DFT results

| formula | space group | case | theory | remark | result | measured |
|---|---|---|---|---|---|---|
| C4 Hf1 Mo1 Si2 | P3m1, no. 156 | in the unit cell of TiMoSi2C4 | r2SCAN | - | density of states N(E) averaged over approximately EF ± 0.2 eV 0.244 states/eV per atom | - |
| Ca3 Ge1 Ni7 Si1 | R-3m, no. 166 | R-3m-type order, 0% pairs of dissimilar atoms | HISS | doubtful: it includes the strain energy of another functional's geometry | configurational energy (R3m ordering taken as zero) -3.585 meV/atom | - |
| Al2 Mg1 Si1 Zn1 | I4mm, no. 107 | - | PBEsol | - | softest optical mode frequency at q = 0 (negative if unstable) 87.99 cm⁻¹ | - |
| Mg3CdZn2Se6 (magnesium cadmium zinc selenide) | Cm, no. 8 | in the unit cell of Mg3CdZn2S6 | PBEsol | - | harmonic average of the effective mass of holes over crystal directions 0.478 mₑ | - |
| RuIr4Ni | Amm2 | - | PBEsol | - | V/N 13.5 A^3/atom | - |
| Ge1 Nb3 Ni2 Si3 | Cm, no. 8 | - | r2SCAN | - | heat of formation -0.50 eV atom⁻¹ | - |
| Zn4SSe3 | Pmc21 | - | PET-MAD-S 1.6 (machine-learned potential) | - | V/N 21.9 A^3/atom | - |
| Hf1 Se2 Te2 Zr1 | P-3m1, no. 164 | biaxially strained by +1% in the (0001) plane | HSEsol | - | theoretical band gap 0.28 eV | - |
| LiAlS2 (lithium aluminum disulfide) | I-42d, no. 122 | - | vdW-DF3-opt1 | without LO-TO splitting | highest-frequency Γ mode without LO–TO splitting 435 cm⁻¹ | - |
| CaAg6Si2 (calcium silver silicide) | P4/mmm, no. 123 | - | r2SCAN | - | heat of formation -0.15 eV atom⁻¹ | - |
| C1 N2 Ta1 W2 | P3m1, no. 156 | - | PBEsol | - | density of states N(E) averaged over approximately EF ± 0.2 eV 0.325 states/eV per atom | - |
| intermetallic HfZn3Ga3 | R-3m, no. 166 | biaxially strained by -1.5% in the (0001) plane | v2-sregTM | - | density of states N(E) averaged over approximately EF ± 0.2 eV 0.260 states/eV per atom | - |
| CeCu2Si2 (cerium copper silicide) | I4/mmm, no. 139 | at p = 12 GPa | SCAN | - | density of states N(E) averaged over approximately EF ± 0.2 eV 0.697 states/eV per atom | - |
| CuInTe2 | I-42d | - | HSE06 | - | theoretical minimum direct band gap 0.963 eV | band gap = 1.06 eV |
| Sn6Al2PN | C2/m | - | HSE06 | - | heat of formation 0.37 eV atom⁻¹ | - |
| Nb6C5P | P-31m | - | SevenNet-0 (machine-learned potential) | - | polycrystalline shear modulus in the Voigt-Reuss-Hill approximation 39.73 GPa; E_VRH 112.7 GPa; elastic stiffness constant C11 296.7 GPa; elastic stiffness constant C12 217.0 GPa; elastic stiffness constant C13 170.8 GPa; elastic stiffness constant C33 346.6 GPa | - |
| Al2 I1 Na1 S3 | Cm, no. 8 | in the unit cell of AgAl2S3I | vdW-DF-C09 | - | theoretical band gap 2.19 eV | - |
| Na2YBiO4 | P2/m | - | r2SCAN | - | V/N 14.4 A^3/atom | - |
| PbSnO3 (lead metastannate) | I4/m, no. 87 | at p = 5 GPa | r2SCAN | - | theoretical minimum direct band gap 2.312 eV | PbSnO3 (Fd-3m) at ambient pressure: band gap = 2.8 eV (powder, UV-vis diffuse reflectance) |
| intermetallic Pd4Ag5 | Immm, no. 71 | - | MACE-MPA-0 (machine-learned potential) | - | heat of formation -0.05 eV atom⁻¹ | - |
| Pb4 S1 Se2 Te1 | Imma, no. 74 | Imma-type order, 62% pairs of dissimilar atoms | PET-OMAD-S (machine-learned potential) | - | polycrystalline shear modulus in the Voigt-Reuss-Hill approximation 22.30 GPa; E_VRH 57.95 GPa; largest normal-mode wavenumber at the simulation cell's Brillouin-zone center 155.2 cm⁻¹; configurational energy (P2/m ordering taken as zero) 15.57 meV/atom; νH 0.299; polycrystalline longitudinal elastic wave velocity vl 3.092 km s⁻¹ | - |
| intermetallic Co7Ir | I4/mmm, no. 139 | - | MS0 | - | total magnetic moment per atom 1.72 μ_B/atom | - |
| half-Heusler HfPtPb | F-43m, no. 216 | - | DD-RSH-CAM | - | theoretical minimum direct band gap 1.587 eV | - |
| SeO2 (selenium dioxide) | P212121, no. 19 | at p = 3 GPa | r2SCAN+D3(BJ) | - | V/N 13.1 A^3/atom | SeO2 (P42/mbc) at ambient pressure: volume = 14.75 Å³/atom (286 K, diffraction) |
| TaI5 (tantalum pentaiodide) | P-1, no. 2 | at p = 6 GPa | HSE06+D3(BJ) | - | theoretical minimum direct band gap 1.122 eV | - |
| RbNaCuP (rubidium sodium copper phosphide) | P21/m, no. 11 | - | PBE0 | - | theoretical minimum direct band gap 2.626 eV | - |
| Al8 As3 P1 Sb4 | C2, no. 5 | +0.75% strain applied along the [010] axis | HSE06@PBE | - | theoretical minimum direct band gap 1.878 eV | - |
| Sr3WO6 (tristrontium tungstate) | C2/m, no. 12 | +2% equibiaxial strain in (010), other strain components zero | MS2 | - | harmonic average of the effective mass of holes over crystal directions 2.692 mₑ | - |
| C1 N1 Zr2 | C2/m, no. 12 | - | LDA | - | density of states N(E) averaged over approximately EF ± 0.2 eV 0.258 states/eV per atom | - |
| Ge1 Li2 S4 Zn1 | Fmm2, no. 42 | - | TPSSh | - | theoretical band gap 3.18 eV | Ge1 Li2 S4 Zn1 (α, orthorhombic): band gap = 4.07 eV |
| CaInCuS3 (calcium indium copper sulfide) | Cmcm, no. 63 | - | PBEsol | - | V/N 19.1 A^3/atom | - |
| In3Ga2As5 (indium gallium arsenide) | C2, no. 5 | biaxially strained by +1.2% in the (100) plane | r2SCAN | - | theoretical band gap 0.19 eV | - |